Cd3Hg2S4Te (Imm2), -3% biaxial strain in the (100) plane
functional: Stillinger-Weber (force field)
remark: without LO-TO splitting
top optical phonon: 386 cm-1

CuAgB2S2Se2 (C2, monoclinic), (010) in-plane biaxial strain of +0.8%
functional: LDA
calculated band gap: 1.50 eV

Ta2Mn (I4/mcm, tetragonal)
functional: r²SCAN
density: 14.29 g/cm³
mean distance to the nearest neighbour: 2.605 Å
lattice constant a: 6.179 Å
lattice constant c: 5.075 Å
mean distance from Ta to its 15 nearest neighbours: 3.024 Å

Sc2SbSe (R3m, rhombohedral), cell parameters taken from Sc2SbTe
functional: HISS
calculated band gap: 0.00 eV

SrZn2Ge2 (P-3m1, trigonal)
functional: LDA
volume: 21.4 Å³/atom

Sr2TeCl2 (P-3m1, trigonal)
functional: DD-RSH-CAM
calculated band gap: 4.78 eV

Ta4Nb2C5N (Cm)
functional: SevenNet-l3i5 (machine-learned potential)
bulk modulus: 294 GPa

Pt7Te (Fm-3m, cubic)
functional: r²SCAN
calculated band gap: 0.00 eV

Co4N (Pm-3m), +1% uniaxial strain along [111]
functional: r²SCAN
lattice constant a: 3.706 Å
density: 8.149 g/cm³
mean distance to the nearest neighbour: 2.004 Å
shortest distance from Co to its first shell of neighbours: 1.853 Å
longest distance from Co to its first shell of neighbours: 2.633 Å
mean transverse strain: -0.432 %
experiment: unstrained Co4N (Pm-3m): a = 3.738 Å

SnZrSiGeO7 (P1, triclinic)
functional: r²SCAN
hole mass (harmonic mean over directions): 2.024 m_e

Ni2Ge (P63/mmc), -1% biaxial strain in the (11-20) plane
functional: HSE06
remark: without LO-TO splitting
top optical phonon: 301 cm-1

Zn2Pb3S3Se2 (R-3m)
functional: r²SCAN+SOC
energy of formation: -0.53 eV/atom

Cd2Zn3S3Se2 (R3m, rhombohedral)
functional: PET-OMat-S (machine-learned potential)
bulk modulus: 55 GPa

In3GaSbAs3 (Amm2, orthorhombic)
functional: LDA
shear modulus (Hill average): 29.18 GPa
Young's modulus (Hill average): 75.03 GPa
Poisson's ratio (Hill average): 0.286
Vickers hardness (empirical estimate): 4.406 GPa
longitudinal speed of sound in a polycrystal: 4.128 km/s
transverse speed of sound in a polycrystal: 2.261 km/s

Hg5Zn2S7 (I-4m2)
functional: PBEsol
elastic constant C44: 28.32 GPa
Poisson's ratio (Hill average): 0.364
longitudinal speed of sound in a polycrystal: 3.635 km/s
transverse speed of sound in a polycrystal: 1.680 km/s
elastic Debye temperature: 196.9 K

Mo2RhCu (P4/mmm), on the lattice of Mo2RhPt
functional: PBEsol+DMFT
largest lasting moment of a d shell in the paramagnet: 0.132 μB
largest instantaneous moment of a d shell: 1.798 μB
mass enhancement of the quasiparticles: 1.179

In5Ga2P5As2 (R3m, rhombohedral)
functional: HSE06
calculated band gap: 0.91 eV

In3GaSb4 (P-43m, cubic)
functional: PBEsol
volume: 33.1 Å³/atom

Ga2SeS3 (P1)
functional: r²SCAN
highest zone-centre vibration of the computed cell: 401.0 cm⁻¹
energy of mixing from GaSe2 and GaS2 in the P1 structure: -16.05 meV/atom

SrSbAs2 (C2/m, monoclinic)
functional: HISS
remark: doubtful
hole mass (harmonic mean over directions): 0.790 m_e

InAl2N3 (P-3m1, trigonal), uniaxially strained by +1.6% along [11-20]
functional: PET-OMat-S (machine-learned potential)
energy relative to the unstrained cell: 2.680 meV/atom
uniaxial stress, positive in tension: 5.399 GPa

CdGe2SiP4 (Fmm2, orthorhombic)
functional: r²SCAN
energy of formation: -0.05 eV/atom

Ge6SiC (P3m1, trigonal), (0001) in-plane biaxial strain of +1.5%
functional: PET-OMAD-S (machine-learned potential)
energy relative to the unstrained cell: 4.414 meV/atom
mean in-plane stress, positive in tension: 2.350 GPa

WMoPt2 (P4/mmm)
functional: r²SCAN
energy of formation: -0.22 eV/atom